Q: What does HSE06@PBE give for a sheet of GaAsP2 (+0.75% uniaxial strain along a shortest lattice vector) (remark: doubtful)?
A: The ionisation energy is 6.08 eV.

Q: What does SevenNet-l3i5 (machine-learned potential) give for rhombohedral Mg2CuZnO4 (space group R3m, No. 160)?
A: The V/N is 9.8 Å³/atom.

Q: What does PBE give for anti-NiAs-type niobium mononitride ((0001) biaxial strain, ε = -0.8%)?
A: The lattice strain Δd/d0 of the (0001) planes is 0.402 %.

Task: estimate the PBEsol result for monoclinic ordered Hf0.5Zr0.5O2 (space group P2_1/m, No. 11) ((001) plane strained biaxially by +1.6%, remaining dimensions unchanged).
Answer: elastic strain energy 6.381 meV atom⁻¹ and mean biaxial stress (tension positive) 6.106 GPa

Task: estimate the r2SCAN result for monoclinic ordered Sn0.4Si0.6 (space group Cm, No. 8) ((001) biaxial strain, ε = -1%) (remark: doubtful: the gap is so narrow that the bands may be crossed or inverted).
Answer: calculated band gap 0.09 eV

Task: estimate the GFN1-xTB (tight binding) result for VSi5C6 (space group P-4m2) (at 5 GPa).
Answer: electronic DOS in a window of about ±0.4 eV centered on the Fermi energy 0.375 states/eV per atom

Task: estimate the PET-MAD-S 1.6 (machine-learned potential) result for cubic bismuth trichloride (BiCl3) (space group Pm-3m, No. 221) ((001) biaxial strain, ε = -1%).
Answer: elastic strain energy 2.381 meV atom⁻¹ and mean biaxial stress (tension positive) -0.996 GPa

Q: What does PBEsol give for orthorhombic TaBiO4 (space group Cmcm, No. 63)?
A: The V/N is 14.0 Å³/atom.
Experiment gives TaBiO4 (Pnna) a volume of 13.72 Å³/atom (diffraction).

Task: estimate the PBE result for YTe (space group P-6m2).
Answer: K0 60 GPa
In experiments on YTe (phase not stated), the bulk modulus is 67 GPa.

Task: estimate the PBEsol result for monoclinic In2S2Se (space group Cc, No. 9) ((001) plane strained biaxially by -4.5%, remaining dimensions unchanged).
Answer: calculated min. direct gap 0.749 eV

Q: What does MACE-MPA-0 (machine-learned potential) give for rhombohedral AlGaMgSe4 (space group R3m, No. 160)?
A: The ΔEf is -0.77 eV atom⁻¹.

Task: estimate the PBE result for SnWO5 (space group I4mm).
Answer: V/N 19.1 Å³/atom

Q: What does r2SCAN give for monoclinic Hf3TiNb2N6 (space group C2/m, No. 12) (uniaxial [001] strain of +3%)?
A: The V/N is 11.1 Å³/atom.

Q: What does PET-OMAD-S (machine-learned potential) give for monoclinic BaSrPd4Bi4 (space group C2/m, No. 12)?
A: The ΔEf is -0.63 eV atom⁻¹.

Q: What does PBEsol give for monoclinic ScCu2GaO4 (space group C2/m, No. 12)?
A: The mass density is 5.372 g/cm3, the average distance from each atom to its closest neighbor is 1.883 Å, the lattice constant a is 11.53 Å, the unit-cell parameter b is 3.095 Å, the cell length c is 5.366 Å and the angle between the a and c axes of the conventional cell is 99.15 deg.

Task: estimate the PBEsol result for CsCdCl3 (space group Pm-3m) (on the lattice of CsCdBr3).
Answer: calculated min. direct gap 1.639 eV
In experiments on unstrained CsCdCl3 (P63/mmc), the optical gap is 4.75 eV (optical absorption).